Simulation summary

SevenNet-0 (machine-learned potential) predicts that the (110) surface of thortveitite-type Cd2As2O7 (C2/m) (5.5 Å film) (remark: doubtful: the cell's symmetry or starting geometry may have kept it from a lower structure) has a surface energy of 0.5 J m⁻².

HSE06 gives the (010) surface plane of PbTe (lead(II) telluride) (P63/mmc) (15.5 Å slab) an electron affinity (EA) of 4.1 eV. Experimentally, PbTe (phase not stated) has an electron affinity of 4.6 eV (77 K).

SevenNet-l3i5 (machine-learned potential) gives a (111)-oriented vacancy-ordered double perovskite cesium hexachlorotellurate surface (18.1 Å slab) a surface energy of 0.0 J m⁻².

SevenNet-0 (machine-learned potential) predicts that S_{N} (site 4 of 4) in ScAl5N6 (R3) (1 out of 12) has an energy of substitution of 0.9 eV.

PBEsol predicts that RuCoGeSi (P21) has a unit cell dimension a of 4.631 angstrom, a b lattice parameter of 4.613 angstrom, a c lattice constant of 4.694 angstrom, a density of 8.636 g/cm³, a mean NN distance of 2.358 angstrom and a conventional-cell β of 90.36 °.

MACE-MPA-0 (machine-learned potential) predicts that BaSrNbTiO6 (P4/nmm) has an incompressibility of 164 GPa.

LDA gives a (100)-oriented SrCu2O3 surface (Cmmm) (3.9 Å slab) a work function φ of 4.8 eV.

revTPSS gives RbLuSe2 (R-3m) a calculated largest energy gap near the Fermi level of 2.125 eV and a calculated energy gap between occupied and unoccupied states of 2.125 eV.

LDA predicts that a sheet of TiOCl (Pmmn) (1 layer) has a work function φ of 5.4 eV.

PBE gives a (10-10)-oriented Ti2CN surface (R-3m) (3.5 Å slab) a work function φ of 3.3 eV.

LDA gives Heusler VMn2Al (Fm-3m) (remark: doubtful) a DOS within ~0.2 eV of EF of 0.771 states/eV per atom, an average electron speed at the Fermi level of 2.120 10⁵ m/s, a spin polarisation near the Fermi level of -88.70 % and a maximum site-projected spin moment of 1.331 Bohr magnetons. Experimentally, it has an ordered moment of 1.5 μB (L21, for Mn, 298 K, neutron powder diffraction).

revTPSS gives a (110)-oriented zinc-blende hafnium monocarbide surface (10.7 Å slab) an electron affinity (EA) of 2.9 eV.

PBEsol gives neutral Vac_{N} in SD-Li2PNO2 (pure-element reservoirs, 48-atom supercell) a defect formation energy of 4.1 eV.

GFN1-xTB (tight binding) predicts that P_{Se} (next to 3 W) in NbWSe4 (P-6m2) (6.25% P-doped) has a DOS within ~0.4 eV of EF of 0.658 states/eV per atom.

PBEsol gives InGa2AlO6 (R3) a shear modulus (VRH average) of 94.11 GPa, a modulus of elasticity (Hill average) of 244.6 GPa, a second-order elastic constant C11 of 370.4 GPa, a second-order elastic constant C12 of 168.6 GPa, a second-order elastic constant C13 of 116.0 GPa and a second-order elastic constant C33 of 305.9 GPa.

PBEsol gives a neutral C interstitial in WMoN2 (P3m1) (36-atom cell) a DOS within ~0.4 eV of EF of 0.496 states/eV per atom.

PBEsol gives Ge substituting for P in rock-salt SnP (Fm-3m) (1 in 16) a DOS within ~0.4 eV of EF of 0.335 states/eV per atom.

PET-OMat-S (machine-learned potential) predicts that TaIrCo2 (P4/mmm) has a second-order elastic constant C44 of 187.9 GPa and a ν_VRH of 0.249.

WC predicts that a (010)-oriented orthorhombic zinc monoantimonide surface (Pbca) (7.7 Å slab) has a VBM depth below vacuum of 4.5 eV.

B3LYP predicts that a two-dimensional crystal of berndtite (tin(IV) sulfide) (P-3m1) (layer count 2) has a calculated minimum vertical band gap of 2.923 eV. Measurements on bulk SnS2 (P-3m1) find a smallest direct gap of 2.88 eV (optical measurement).

SevenNet-l3i5 (machine-learned potential) predicts that Hf5SiN8 (R-3m) has a shear modulus (VRH average) of 66.76 GPa, a modulus of elasticity (Hill average) of 180.6 GPa, a second-order elastic constant C11 of 324.3 GPa, a second-order elastic constant C12 of 161.3 GPa, a second-order elastic constant C13 of 142.5 GPa and a second-order elastic constant C33 of 301.8 GPa.

PBEsol predicts that Ga_{Ge} in Co3NiGeSi3 (R3) (1 out of 4) has a unit cell dimension a of 6.262 angstrom, a c lattice constant of 7.773 angstrom, a mean distance between the dopant and its 13 nearest neighbours of 2.569 angstrom and a change in cell volume per atom of -0.072 %.

PBEsol gives the (001) surface of Mg2ZnO3 (Immm) (13.6 Å film) (remark: doubtful: it includes the strain energy of another functional's geometry) a surface energy of 2.2 J m⁻².

PET-OMat-S (machine-learned potential) predicts that WP2 (tungsten diphosphide) (P-6m2) has a shear modulus (VRH average) of 63.76 GPa, a modulus of elasticity (Hill average) of 161.2 GPa, a ν_VRH of 0.264, a polycrystalline longitudinal elastic wave velocity vl of 4.956 km/s, a shear sound speed (polycrystalline) of 2.807 km/s and a θD from elastic constants of 362.8 K. Experiment gives WP2 (orthorhombic Cmc2_1, Cmc21) a Debye temperature of 564 K (single crystal, calorimetric, heat capacity).